Experiment gives unstrained Si3N4 (beta, P63/m) a highest zone-centre phonon of 1045 cm⁻¹ (ceramic, 300 K, micro-Raman). We ran non-SCC DFTB (tight binding) on β-silicon nitride (+0.75% uniaxial strain along [0001]) (remark: without LO-TO splitting) and found that its ω_max(Γ) is 1139 cm⁻¹.